DFT results

| compound | symmetry | system | theory | remark | highest zone-center phonon frequency [cm⁻¹] | lab value |
|---|---|---|---|---|---|---|
| ordered Cs0.5K0.5SbS0.5Se1.5 | No. 1 | - | DFT (r2SCAN) | without LO-TO splitting | 323 | - |
| ordered Ge0.2Si0.8 | No. 119 | 0.5 GPa | GFN1-xTB (tight binding) | without LO-TO splitting | 444 | - |
| ordered Au2AgZn0.5Cd0.5 | No. 139 | +3% uniaxial deformation along [110], cell otherwise fixed | PET-MAD-S 1.6 (machine-learned potential) | without LO-TO splitting | 145 | - |
| Ca3Ag | P-6m2 | - | MACE-MPA-0 (machine-learned potential) | without LO-TO splitting | 146 | - |
| AlCuSiSe4 | No. 82 | - | PET-MAD-S 1.6 (machine-learned potential) | without LO-TO splitting | 411 | - |
| B19 PdTi | No. 51 | +2.4% (100) biaxial strain, out-of-plane dimension fixed | hybrid DFT (HSE06) | without LO-TO splitting | 213 | - |
| Mg4KSb3 | No. 166 | - | PET-MAD-S 1.6+D3(BJ) (machine-learned potential) | without LO-TO splitting | 313 | - |
| AlCuZnHf | No. 216 | - | HISS | without LO-TO splitting | 249 | - |
| Zn2Ba2PSbF2 | No. 99 | - | DFT (r2SCAN) | without LO-TO splitting | 292 | - |
| InPd | No. 191 | - | hybrid DFT (HSE06) | without LO-TO splitting | 225 | - |
| CsCN | No. 59 | - | DFT (r2SCAN) | without LO-TO splitting | 2133 | - |
| In5GaCa | No. 123 | - | PET-MAD-S 1.6 (machine-learned potential) | without LO-TO splitting | 169 | - |
| Zn2AuCa2 | No. 71 | - | HISS | without LO-TO splitting | 205 | - |
| Lu4Ba3O9 | No. 146 | - | DFT (r2SCAN) | without LO-TO splitting | 685 | - |
| MoHfGe4 | No. 12 | - | PET-OMat-S (machine-learned potential) | without LO-TO splitting | 212 | - |
| TiZnF6 | No. 225 | -1.5% biaxial strain parallel to (001) | DFT (PBEsol) | without LO-TO splitting | 693 | - |
| Al2Ru2Ge | No. 164 | - | DFT (r2SCAN) | without LO-TO splitting | 365 | - |
| ordered Cs0.5Rb0.5LiZnO2 | No. 21 | +2% uniaxial deformation along [001], cell otherwise fixed | DFT (r2SCAN) | without LO-TO splitting | 553 | - |
| Ru5NiCo2 | No. 139 | - | PET-OMat-S (machine-learned potential) | without LO-TO splitting | 228 | - |
| Mg2Ge2PBi3 | No. 5 | applied [001]–[010] shear of +6.75% | DFT (PBEsol) | doubtful: differences from other cells or methods may come from unequal k-meshes, smearings or other settings; without LO-TO splitting | 341 | - |
| CdAg2GeTe2Se2 | No. 5 | +1.5% (100) biaxial strain, out-of-plane dimension fixed | PET-OMAD-S (machine-learned potential) | without LO-TO splitting | 236 | - |
| CuLi5O4 | No. 12 | - | DFT (r2SCAN) | without LO-TO splitting | 652 | - |
| NbTiSi2As2 | No. 99 | - | PET-OMat-S (machine-learned potential) | without LO-TO splitting | 374 | - |
| Ti5W | No. 155 | fixed WAl5 cell | hybrid DFT (HSE06) | without LO-TO splitting | 353 | - |
| CoMn | No. 51 | +1% (001) biaxial strain, out-of-plane dimension fixed | MEAM (force field) | without LO-TO splitting | 239 | - |
| Ru2SrO6 | No. 162 | - | optB88-vdW | without LO-TO splitting | 639 | highest zone-centre phonon 632.5 cm⁻¹ (layered hexagonal, Ru honeycomb, powder, 300 K, polarized Raman) |
| Ge3C | P-3m1 | on the lattice of Si3C | hybrid DFT (HSE06) | without LO-TO splitting | 760 | - |
| TlCs2PO4 | No. 44 | - | r2SCAN+D3(BJ)-ATM | without LO-TO splitting | 1021 | - |
| Sn2TiO6 | No. 162 | - | DFT (r2SCAN) | without LO-TO splitting | 718 | - |
| ordered InP0.75As0.25 | No. 156 | +2.4% [0001] uniaxial strain | GFN1-xTB (tight binding) | without LO-TO splitting | 335 | - |
| Al4Cu5Ta | No. 123 | fixed TaRu5Al4 cell | PET-OMat-S (machine-learned potential) | without LO-TO splitting | 300 | - |
| InSb-IV | Cmcm | +1.2% uniaxial strain along [100] | DFT (PBEsol) | without LO-TO splitting | 134 | unstrained InSb (F-43m): highest zone-centre phonon 184.8 cm⁻¹ |